Calculations on Al₂NiCo₂Mo (I4mm, No. 107) with GGA-PBEsol yield an energy of formation of -0.4 eV per atom.
Calculations on MgWRh2 (P4/mmm) with PET-OMat-S (machine-learned potential) yield an energy of formation of -0.3 eV per atom.
Calculations on La4Pd2Zn2BC (I4/mmm) with HSE yield an energy of formation of -0.3 eV per atom.
Calculations on HfBaP₂ (R3̄m, No. 166) with PET-OMat-S (machine-learned potential) yield an energy of formation of -1.1 eV per atom.
With r²SCAN, we obtain for Ga₂PdPtTi₂ (P6̄m2, No. 187) an energy of formation of -0.8 eV per atom.
Calculations on Heusler SnCo₂Mn with GGA-PBEsol yield an energy of formation of -0.1 eV per atom. In experiments on it, the formation enthalpy is -62.41 kJ/mol (powder, 298 K, high-temperature direct synthesis calorimetry).
With MS-PBEl, we obtain for Al₃CuTi₂ (P3m1, No. 156) an energy of formation of -0.1 eV per atom.
Calculations on CuIrV₂ (P4/mmm, No. 123) with HSE yield an energy of formation of -0.2 eV per atom.
With optB88-vdW, we obtain for Ti₄HfS₄Se₆ (P3m1, No. 156) (remark: doubtful: it includes the strain energy of another functional's geometry) an energy of formation of -1.4 eV per atom.
Calculations on Ga₂Ni₂RuCuCr₂ (C222, No. 21) with GGA-PBEsol (remark: not the ground state) yield an energy of formation of -0.1 eV per atom.
Calculations on Mo₂AgLaO₈ (I4̄, No. 82) with r2SCAN+rVV10 yield an energy of formation of -2.4 eV per atom.
Calculations on TaAgF₆ (R3̄m, No. 166) with r²SCAN yield an energy of formation of -2.9 eV per atom.
With DFT-LDA, we obtain for CuIrTi (I4mm, No. 107) (remark: doubtful: it includes the strain energy of another functional's geometry) an energy of formation of -0.5 eV per atom.
With GGA-PBEsol, we obtain for wurtzite HgS (P6₃mc, No. 186) an energy of formation of -0.2 eV per atom. In experiments on HgS (phase not stated), the formation enthalpy is -58.2 kJ/mol, or -0.302 eV/atom (298 K).
Calculations on IrHfLiSi (F4̄3m, No. 216) with PET-MAD-S 1.6+D3(BJ) (machine-learned potential) yield an energy of formation of -0.8 eV per atom.
Calculations on LaRh2Si2N (I4/mmm) with SevenNet-l3i5 (machine-learned potential) yield an energy of formation of -1.1 eV per atom.
Calculations on CaAu2P (Cm) with DFT-LDA yield an energy of formation of -0.6 eV per atom.
With HSE, we obtain for Al₃Fe₄Si (P4/mmm, No. 123) (remark: doubtful: it relaxed to a cell whose proportions differ from the given one's by over 8%) an energy of formation of -0.1 eV per atom.
With TPSS, we obtain for Ca₄CsAs₃ (P4/mmm, No. 123) (remark: doubtful: it includes the strain energy of another functional's geometry) an energy of formation of -1.0 eV per atom.
Calculations on TiCaB₄ (P6/mmm, No. 191) with SevenNet-0 (machine-learned potential) yield an energy of formation of -0.7 eV per atom.
With rev-vdW-DF2, we obtain for CSi3 (Cm) (remark: doubtful: it includes the strain energy of another functional's geometry) an energy of formation of 0.1 eV per atom.
Calculations on Sn₂TiSc₃N₂ (P3m1, No. 156) with WC (remark: doubtful: it includes the strain energy of another functional's geometry) yield an energy of formation of -1.4 eV per atom.
Calculations on Pt₂PdBaO₆ (Cmmm, No. 65) with GGA-PBEsol yield an energy of formation of -1.0 eV per atom.
Calculations on Zn₂CuNiPd₂Ti₂ (P4̄m2, No. 115) with r²SCAN yield an energy of formation of -0.4 eV per atom.
With r²SCAN, we obtain for RhV₄ (I4/m, No. 87) an energy of formation of -0.3 eV per atom.
Calculations on Ni2P (P-62m) with GGA-PBEsol yield an energy of formation of -0.6 eV per atom. When it is measured, the formation enthalpy is -44.17 kcal/mol, or -0.6385 eV/atom (298 K).
With OFR2, we obtain for ZrHfS₃Te (P3m1, No. 156) (remark: doubtful: it includes the strain energy of another functional's geometry) an energy of formation of -1.5 eV per atom.
Calculations on La₄Sr₂BaO₉ (R3, No. 146) with GGA-PBEsol yield an energy of formation of -3.1 eV per atom.
With RPA@r2SCAN, we obtain for AlInO₃ (Pm3̄m, No. 221) an energy of formation of -2.1 eV per atom.
Calculations on Zn₂Pt₆N (Fm3̄m, No. 225) with r2SCAN+rVV10 yield an energy of formation of 0.0 eV per atom.
Calculations on 1T-Gd₂CCl₂ with rVV10 yield an energy of formation of -1.6 eV per atom.
Calculations on Al₃In₂CuSc₃ (P6̄2m, No. 189) with HSE (remark: doubtful: it includes the strain energy of another functional's geometry) yield an energy of formation of -0.5 eV per atom.